Hf3TiC4 (space group Cmmm)
functional: SOGGA
volume: 11.6 Å³ per atom

ordered In<sub>0.25</sub>Al<sub>0.75</sub>As<sub>0.5</sub>Sb<sub>0.5</sub> (space group R3m, #160), (0001) in-plane biaxial strain of +3%
functional: PBEsol
volume: 28.5 Å³ per atom

ordered Cd<sub>0.4</sub>Zn<sub>0.6</sub>S (space group Imm2, #44)
functional: PBEsol
volume: 21.2 Å³ per atom

Cu<sub>2</sub>GeHgSe<sub>2</sub>Te<sub>2</sub> (space group Fmm2, #42)
functional: PET-OMAD-S (machine-learned potential)
volume: 25.4 Å³ per atom

AgSbS2 (space group Pnma)
functional: rVV10
volume: 24.7 Å³ per atom
experiment: AgSbS2 (C2/c): volume = 23.17 Å³/atom (diffraction)

Mn2ZnGaGe2 (space group Cmcm)
functional: HSE12s
remark: doubtful
volume: 17.9 Å³ per atom

AsBiSb<sub>2</sub>Sc<sub>4</sub> (space group P2/m, #10), (001) in-plane biaxial strain of -3.6%
functional: PET-OMAD-S (machine-learned potential)
volume: 22.9 Å³ per atom

Cd<sub>4</sub>S<sub>4</sub>SnTe (space group R3m, #160)
functional: AM05
volume: 22.0 Å³ per atom

CaCu<sub>3</sub> (space group R-3m, #166)
functional: HSE06
volume: 18.8 Å³ per atom

Ti4Ag (space group I4/mmm)
functional: rMS-RPBEl
volume: 17.3 Å³ per atom

rutile GeO2 (space group P42/mnm), +1% uniaxial strain along [001]
functional: AM05
volume: 9.4 Å³ per atom
experiment: unstrained GeO2 (P42/mnm): volume = 9.26 Å³/atom (diffraction)

ordered Mg<sub>0.5</sub>Hg<sub>0.5</sub>S (space group R-3m, #166)
functional: LDA
volume: 21.9 Å³ per atom

AuBiSr (space group P6<sub>3</sub>/mmc, #194)
functional: LDA
volume: 27.9 Å³ per atom
experiment: volume = 28.80 Å³/atom (diffraction)

ordered Sc<sub>0.25</sub>In<sub>0.5</sub>Al<sub>0.25</sub>N (space group Amm2, #38)
functional: PET-OMat-S (machine-learned potential)
volume: 14.3 Å³ per atom

As<sub>2</sub>Ta (space group P6<sub>2</sub>22, #180), under 10 GPa
functional: rVV10
volume: 16.6 Å³ per atom

OSn (space group Pmn2<sub>1</sub>, #31), (001) in-plane biaxial strain of -2%
functional: LDA
remark: doubtful: it relaxed to a cell whose proportions differ from the given one's by over 8%
volume: 16.9 Å³ per atom
experiment: unstrained OSn (P4/nmm): volume = 17.48 Å³/atom (diffraction)